{"compound": "HgCdBr₄", "space_group": "P4̄m2, no. 115", "system": "+1.5% biaxial strain parallel to (001)", "method": "PET-MAD-S 1.6+D3(BJ) (machine-learned potential)", "ΔE vs. the undeformed cell [meV/atom]": 1.043, "average in-plane stress (σ_xx + σ_yy)/2 (tensile > 0) [GPa]": 0.313}
{"compound": "NiIrSi₄", "space_group": "C2/m, no. 12", "method": "PBE", "volume [Å³ per atom]": 14}
{"compound": "SnSi₃Ge₄", "space_group": "P4̄m2, no. 115", "system": "+0.8% uniaxial strain parallel to [001]", "method": "HSE06@PBE", "calculated minimum direct energy gap [eV]": 0.929}
{"compound": "4H diamond (C)", "lab value": "C (Fd-3m): shear modulus 535.7 GPa (295 K, Voigt-Reuss-Hill average of measured elastic constants); C (diamond, Fd-3m): Young's modulus 1200 GPa (natural diamond)", "method": "rev-vdW-DF2", "G_VRH [GPa]": 521.7, "E_Hill [GPa]": 1114, "c11 [GPa]": 1160, "c12 [GPa]": 93.34, "c13 [GPa]": 32.06}
{"compound": "TaW3S4Se4", "space_group": "P3m1", "system": "+3.6% shear strain between [1-100] and [11-20]", "method": "PBE+D3(BJ)", "nearest-neighbor distance averaged over all atoms [angstrom]": 2.463, "smallest first-neighbour distance of tantalum [angstrom]": 2.442, "longest Ta–X distance (X = first-shell neighbor) [angstrom]": 2.470}
{"compound": "Cd₃Cu₂P₁₀", "space_group": "R3m, no. 160", "system": "-1% uniaxial strain parallel to [11̄00]", "method": "PBEsol", "volume [Å³ per atom]": 19}
{"compound": "Zn2SnSiO6", "space_group": "R3", "system": "+3% biaxial strain in the (11-20) plane", "method": "HSE06@PBE", "calculated minimum direct energy gap [eV]": 3.534}
{"compound": "AlIn₂As₃", "space_group": "I4̄m2, no. 119", "system": "-1% uniaxial strain parallel to [110]", "method": "HSE06@PBE", "calculated minimum direct energy gap [eV]": 0.910}
{"compound": "kesterite-type SnZnCu₂S₄", "system": "+0.8% uniaxial strain parallel to [001]", "method": "PBE", "ΔE vs. the undeformed cell [meV/atom]": 0.188, "uniaxial tensile stress (negative in compression) [GPa]": 0.400}
{"compound": "TaLaO₄", "space_group": "P4̄m2, no. 115", "method": "rSCAN", "m_h* (harmonic average over directions) [m_e]": 2.881}
{"compound": "MoW₂S₃Se₃", "system": "2D slab, biaxial strain ε_∥ = +2%", "method": "PBE", "m_h* (harmonic average over directions) [m_e]": 2.085, "ΔE vs. the undeformed cell [meV/atom]": 10.71, "avg. in-plane σ_2D (tension > 0) [N/m]": 2.839}
{"compound": "Hg₂MnS₃", "space_group": "I4̄m2, no. 119", "system": "+1.5% biaxial strain parallel to (100)", "method": "PET-OMat-S+D3(BJ) (machine-learned potential)", "volume [Å³ per atom]": 24}
{"compound": "hexagonal GaN", "system": "+2.4% (101̄0) biaxial strain, out-of-plane dimension fixed", "method": "Tersoff (force field)", "wavenumber of the lowest-lying optical phonon at the Brillouin zone centre (negative if imaginary) [cm⁻¹]": 155.2}
{"compound": "Mn₂MgTe₃", "space_group": "P3̄m1, no. 164", "method": "PBE", "volume [Å³ per atom]": 25}
{"compound": "TiLi₈GeO₈", "space_group": "Amm2, no. 38", "method": "SevenNet-0 (machine-learned potential)", "formation energy from the elements [eV atom⁻¹]": -2.2}
{"compound": "Au2CuInSn4", "space_group": "P2/m", "system": "+2.25% uniaxial strain along [100], other dimensions held", "method": "r2SCAN", "nearest-neighbor distance averaged over all atoms [angstrom]": 2.782, "smallest first-neighbour distance of indium [angstrom]": 2.815, "longest In–X distance (X = first-shell neighbor) [angstrom]": 3.232}
{"compound": "GaInSc₂O₆", "space_group": "P3̄m1, no. 164", "method": "HSE06", "calculated band-gap energy [eV]": 3.6}
{"compound": "Rh", "space_group": "Fm-3m", "lab value": "bulk modulus 280.1 GPa (fcc)", "method": "GFN1-xTB (tight binding)", "bulk modulus B_0 [GPa]": 194}
{"compound": "rutile NiF₂", "space_group": "P4₂/mnm, no. 136", "system": "+1.2% biaxial strain parallel to (001)", "lab value": "unstrained NiF2 (P42/mnm): band gap 9.0 eV", "method": "PBEsol", "calculated band-gap energy [eV]": 1.1}
{"compound": "gray tin (Sn)", "system": "+1.5% biaxial strain parallel to (001)", "method": "r2SCAN", "N(E) within ~0.2 eV of E_F [states/eV per atom]": 0.038, "ΔE vs. the undeformed cell [meV/atom]": 3.288, "average in-plane stress (σ_xx + σ_yy)/2 (tensile > 0) [GPa]": 0.969}
{"compound": "rhombohedral MoS₂", "system": "+2.4% uniaxial strain parallel to [112̄0]", "lab value": "unstrained MoS2 (R3m): volume 17.73 Å³/atom (diffraction)", "method": "PBE+D3(BJ)", "volume [Å³ per atom]": 17}
{"compound": "CuGd₂O₄", "space_group": "I4/mmm, no. 139", "system": "+3% biaxial strain parallel to (001)", "method": "r2SCAN", "remark": "doubtful", "N(E) within ~0.2 eV of E_F [states/eV per atom]": 0.112, "spin polarization near E_F [%]": -11.10}
{"compound": "AlGaN₂", "space_group": "P3m1, no. 156", "system": "+0.75% biaxial strain parallel to (0001)", "method": "PBE", "calculated minimum direct energy gap [eV]": 2.645}
{"compound": "hexagonal diamond Si", "space_group": "P63/mmc", "system": "-0.75% biaxial strain in the (0001) plane", "lab value": "unstrained Si (Fd-3m): volume 20.02 Å³/atom (300 K, diffraction)", "method": "revPBE", "volume [Å³ per atom]": 20}
{"compound": "InYBa₂Te₅", "space_group": "Cmc2₁, no. 36", "method": "r2SCAN", "formation energy from the elements [eV atom⁻¹]": -1.6}
{"compound": "Pt₂SSeTe₂", "space_group": "Pm, no. 6", "system": "+1% biaxial strain parallel to (001)", "method": "rev-vdW-DF2", "N(E) within ~0.2 eV of E_F [states/eV per atom]": 0.323, "ΔE vs. the undeformed cell [meV/atom]": 1.230, "average in-plane stress (σ_xx + σ_yy)/2 (tensile > 0) [GPa]": 1.073}
{"compound": "WSnTe₄", "space_group": "P6̄m2, no. 187", "system": "+1.5% biaxial strain parallel to (0001)", "method": "rev-vdW-DF2", "volume [Å³ per atom]": 29}
{"compound": "AlInAg₂Se₄", "space_group": "Aem2, no. 39", "method": "PBE+D3(BJ)", "remark": "doubtful: it includes the strain energy of another functional's geometry", "energy relative to the I4̄ ordering [meV/atom]": 33.78}
{"compound": "CsCl-type AlNi", "lab value": "volume 11.96 Å³/atom (diffraction)", "method": "PBE", "volume [Å³ per atom]": 12}
{"compound": "CsMgF3", "space_group": "Pm-3m", "method": "PBEsol", "wavenumber of the lowest-lying optical phonon at the Brillouin zone centre (negative if imaginary) [cm⁻¹]": 151.6, "mean clamped-ion dielectric constant": 2.492, "zero-frequency electronic refractive index (directional average)": 1.579, "refractive index difference n_e − n_o": 0.000}
{"compound": "BaFI", "space_group": "F4̄3m, no. 216", "lab value": "BaFI (P4/nmm): volume 28.74 Å³/atom (diffraction)", "method": "PET-MAD-S 1.6 (machine-learned potential)", "volume [Å³ per atom]": 36}
{"compound": "PbMg₄SiO₈", "space_group": "F4̄3m, no. 216", "system": "+3% (111) biaxial strain, out-of-plane dimension fixed", "method": "PBE", "remark": "doubtful", "m_h* (harmonic average over directions) [m_e]": 3.071}